Calculated properties

| Formula | Symmetry | Case | Method | Remark | Result | experimental value |
|---|---|---|---|---|---|---|
| Ta₂WMo₆ | - | (100)-cut slab, film thickness ~12 Å, plane indexed on the ordered lattice, Co replacing the outermost Mo atoms | HISS+SOC | - | density of states within about 0.2 eV of the Fermi level 0.373 states/eV per atom | - |
| Mn₂Ga₂Si | - | (0001)-cut slab, film thickness ~10 Å, plane indexed on the ordered lattice, In replacing the outermost Ga atoms | vdW-DF-cx | - | density of states within about 0.2 eV of the Fermi level 0.740 states/eV per atom; spin polarisation near the Fermi level 28.66 %; largest spin moment on one atom 1.946 μB | - |
| CsRbCaCl₄ | - | (100)-cut slab, ≈8 Å thick, Ca → Ba substitution at the outermost Ca sites | HSE | - | calculated smallest direct gap 5.650 eV | - |
| Mg₃Gd₂Ni₂ | Cmmm | - | HISS | - | calculated band gap 0.00 eV | - |
| GaAl₇Sb₈ | Cm | neutral oxygen interstitial, relative to the pure elements, supercell of 32 atoms | r²SCAN | - | defect formation energy -1.42 eV | - |
| MgMnNi₂N | P4/mmm | - | SevenNet-0 (machine-learned potential) | - | bulk modulus 139 GPa | - |
| α-GeSe | Pnma | - | B3LYP | - | calculated widest gap near the Fermi level 2.027 eV; calculated gap between filled and empty levels 2.027 eV | band gap 1.0 eV (single crystal, optical absorption) |
| Zr₂Nb₅C₃ | R3̄m | neutral zirconium vacancy, relative to the pure elements, supercell of 40 atoms | r²SCAN+D3(BJ)-ATM | - | defect formation energy 2.83 eV | - |
| BaEuTi₂O₅ | I4mm | - | GGA-PBEsol | - | density of states within about 0.4 eV of the Fermi level 0.943 states/eV per atom; spin polarisation near the Fermi level 62.98 %; largest spin moment on one atom 6.705 μB; energy of mixing from Ba2Ti2O5 and Eu2Ti2O5 in the P4/mmm structure 15.65 meV/atom | - |
| (110) Heusler HfPd₂Sn surface | - | thickness t = 11.5 Å | HSE | - | density of states within about 0.2 eV of the Fermi level 0.389 states/eV per atom | - |
| ZnCdHg₆Te₈ | Pm | - | HSE | - | calculated band gap 0.36 eV | - |
| SrTe₂ | Pnma | neutral tellurium vacancy (7-fold site), 24-site supercell | TASK | doubtful: the cells may differ in a second way, such as a distortion that only some of them made, so their differences needn't come from the stated change | calculated widest gap near the Fermi level 1.222 eV; calculated gap between filled and empty levels 1.222 eV | - |